Computed values

At the HSE06 level, Cu2ZnZrSe4 [I-42m] shows a theoretical bandgap of 1.81 eV. According to rVV10, C6H4ClNO [#4] has a theoretical bandgap of 0.51 eV. At the GGA-PBEsol level, Pd3RuNb2Si4 [#115] (at 15 GPa) shows a theoretical bandgap of 0.00 eV. According to HSE06, Co2AlSi2 [P-3m1] (-2% biaxial strain in the (0001) plane) has a theoretical bandgap of 0.00 eV. At the SCAN level, VMnKF6 [#149] (-3% biaxial strain in the (0001) plane) shows a theoretical bandgap of 1.19 eV. At the HSE06 level, SnGaZn2 [#51] shows a theoretical bandgap of 0.00 eV. At the GGA-PBEsol level, LuBaP2O8 [#164] (-1% biaxial strain in the (0001) plane) shows a theoretical bandgap of 0.00 eV. At the MS-PBEl level, ordered LuTa0.5Nb0.5O4 [#2] shows a theoretical bandgap of 3.80 eV. At the HSE06 level, SrNb2O6 [P-31m] (-2.4% biaxial strain in the (0001) plane) shows a theoretical bandgap of 5.46 eV. In experiments on unstrained SrNb2O6 (P21/c), the band gap is 4.18 eV (powder, UV-vis diffuse reflectance absorption edge). At the HSE06 level, ordered Ga0.5Al0.5P0.25Sb0.75 [#1] shows a theoretical bandgap of 1.46 eV. At the GGA-PBEsol level, PdCoB2 [#26] (on the lattice of CoNiB2) shows a theoretical bandgap of 0.00 eV. According to GGA-PBEsol, Pd3Al2Sn3 [R-3m] (on the lattice of Pd3In2Sn3) has a theoretical bandgap of 0.00 eV.